Computed values

According to r²SCAN+U+rVV10, Br5MnRu (C2/m) has a calculated direct band gap of 0.39 eV.
At the HSE06 level, HgNiS2 (C2/m) shows a calculated direct band gap of 1.77 eV.
According to HSE06, K2Pb2S3 (I213) has a calculated direct band gap of 2.32 eV.
According to r²SCAN+rVV10, NH4CoCl3 (P63) has a calculated direct band gap of 1.53 eV.
At the r²SCAN+U level, CuF4Mn (P1) shows a calculated direct band gap of 0.74 eV.
At the HSE06 level, MgZrF6 (magnesium hexafluorozirconate) (Imma) shows a calculated direct band gap of 7.11 eV.
At the r²SCAN+rVV10 level, K2Au3Sb2 (P3m1) shows a calculated direct band gap of 0.80 eV.
According to HSE06, BaNiP2 (Cmcm) has a calculated direct band gap of 1.46 eV.
According to HSE06, ordered Ba2NI0.2Br0.8 (R-3m) has a calculated direct band gap of 1.91 eV.
When LiNiO2 (R-3m) is measured, the band gap is 0.4 eV (powder) and the density is 4.78 g/cm³. According to r²SCANh, LiNiO2 (lithium nickelate) (C2/m) has a calculated direct band gap of 1.17 eV and a ρ of 4.94 g cm⁻³.
According to HSE06, Br4CaCs2 (I4/mmm) has a calculated direct band gap of 5.73 eV.
According to HSE06, Cl2PdTe (P-1) has a calculated direct band gap of 1.84 eV.
According to HSEsol, BaSrCdP2 (Cmc21) has a calculated direct band gap of 1.56 eV, a ρ of 4.79 g cm⁻³ and an E_compound − E_competing phases of -25 meV per atom.
As measured, CuFeS2 (I-42d) has a smallest direct gap of 0.76 eV (film, spectroscopic ellipsometry). At the r²SCAN level, chalcopyrite copper iron sulfide shows a calculated direct band gap of 0.72 eV.
According to r²SCAN, Ba2MgN2 (Ibam) has a calculated direct band gap of 0.09 eV.
At the HSE06 level, Be2FeH8Sr (P-3m1) shows a calculated direct band gap of 3.85 eV.